r2SCAN+D3(BJ) predicts that Cd2LiGe (space group F-43m) (at 4.5 GPa) has a density of states within about 0.2 eV of the Fermi level of 0.333 states/eV per atom and a mean Fermi velocity of 10.12 10⁵ m/s. DFT-PBEsol predicts that MoTiTe4 (space group P4/mmm) (+1.5% biaxial strain in the (001) plane) has a net magnetic moment of 0.4 μB per atom. DFT-PBEsol gives rubidium molybdate (Rb2MoO4) (space group C2/m) (+1.5% uniaxial strain along [100]) (remark: doubtful) a mean electron effective mass of 1.88 electron masses. vdW-DF gives Cd5S3SeTe (space group Imm2) (at 6 GPa) a computed band gap of 0.8 eV. MACE-MPA-0 (machine-learned potential) predicts that RuCuGa4 (space group Pmmm) (remark: without LO-TO splitting) has a highest zone-center phonon frequency of 201 cm⁻¹. DFT-PBEsol gives cubic antiperovskite Cu3PdN (+3% biaxial strain in the (110) plane) a density of states within about 0.2 eV of the Fermi level of 0.122 states/eV per atom, an energy relative to the unstrained cell of 16.72 meV/atom and a mean in-plane stress, positive in tension of 7.934 GPa. DFT-PBE gives Ga3PSb2 (space group I-4m2) a density of 5.006 g/cm³, a mean distance to the nearest neighbour of 2.563 Å, a lattice constant a of 4.232 Å, a lattice constant c of 17.92 Å and a mean distance from the Ga site to its 4 nearest neighbours of 2.592 Å. DFT (LDA) gives cadmium metastannate (CdSnO3) (space group R32) (remark: doubtful: it includes the strain energy of another functional's geometry) a formation energy of -1.7 eV per atom. SevenNet-l3i5 (machine-learned potential) gives CaZn3O4 (space group Amm2) a shear modulus (Hill average) of 22.18 GPa, a Young's modulus (Hill average) of 61.94 GPa, a Poisson's ratio (Hill average) of 0.396, a longitudinal speed of sound in a polycrystal of 5.436 km/s, a transverse speed of sound in a polycrystal of 2.253 km/s and an elastic Debye temperature of 313.0 K. MACE-MPA-0 (machine-learned potential) predicts that BaSrHf2O6 (space group Cmmm) has a shear modulus (Hill average) of 94.03 GPa, a Young's modulus (Hill average) of 234.3 GPa, a Poisson's ratio (Hill average) of 0.246, a longitudinal speed of sound in a polycrystal of 5.994 km/s, a transverse speed of sound in a polycrystal of 3.479 km/s and an elastic Debye temperature of 471.4 K. PET-OMat-S (machine-learned potential) gives Ti2V2Si3Pd (space group Pmmm) a volume of 14 Å³ per atom. MACE-MPA-0 (machine-learned potential) predicts that Bi2TeO6 (space group R-3) has an elastic constant C44 of 21.53 GPa, a Poisson's ratio (Hill average) of 0.254, a longitudinal speed of sound in a polycrystal of 2.414 km/s, a transverse speed of sound in a polycrystal of 1.386 km/s and an elastic Debye temperature of 180.3 K. DFT-PBE predicts that CsYTi2O6 (space group P4/mmm) (at 10 GPa) has a change in volume of -5.196 %. DFT-PBEsol gives Zr3Cu4Ge2 (space group P-62m) a density of states within about 0.2 eV of the Fermi level of 0.363 states/eV per atom. Measurements on MoP (P-6m2) find a density of 7.271 g/cm³ (X-ray). DFT-PBEsol gives MoP (space group P63/mmc) a density of 7.444 g/cm³, a mean distance to the nearest neighbour of 2.437 Å, a lattice constant a of 3.204 Å, a lattice constant c of 12.74 Å and a mean distance from the P site to its 6 nearest neighbours of 2.441 Å. In the lab, unstrained AgAl (R-3m) shows a volume of 17.18 Å³/atom (diffraction). DFT-PBEsol gives AgAl (space group P-6m2) (+0.8% uniaxial strain along [0001]) a volume of 16 Å³ per atom. DFT-PBEsol gives rhombohedral BiFeO3 (space group R3c) (+3.6% biaxial strain in the (0001) plane, other dimensions held) a mean distance to the nearest neighbour of 2.024 Å, a shortest distance from Fe to its first shell of neighbours of 1.962 Å and a longest distance from Fe to its first shell of neighbours of 2.188 Å. Experiment gives unstrained SiO2 (C2221) a volume of 15.08 Å³/atom (diffraction). DFT-PBE gives orthorhombic tridymite (silicon dioxide) (space group C2221) (+1% biaxial strain in the (001) plane) a volume of 16 Å³ per atom. DFT-r2SCAN gives ordered Ga0.75Al0.25Sb (space group P3m1) a formation energy of -0.2 eV per atom. PBE+U predicts that Rb2V2O3F2 (space group C2/m) has a volume of 20 Å³ per atom. DFT-PBEsol predicts that LuFe6Ge3Si3 (space group P-6m2) (+2.4% uniaxial strain along [0001], other dimensions held) has a density of states within about 0.4 eV of the Fermi level of 0.794 states/eV per atom, a spin polarisation near the Fermi level of -40.41 %, a largest spin moment on one atom of 1.363 μB and a uniaxial stress, positive in tension of 7.540 GPa. PBE0@PBE predicts that YLiOS (space group P3m1) has a computed band gap of 4.1 eV. In the lab, ZrO2 (P21/c) shows a bulk modulus of 187 GPa (single crystal, average of single-crystal elastic constants from Brillouin scattering). DFT-PBEsol gives ZrO2 (space group P42/nmc) a bulk modulus of 191 GPa. PBE+U predicts that Mn5CuF12 (space group Cmmm) has a net magnetic moment of 0.2 μB per atom.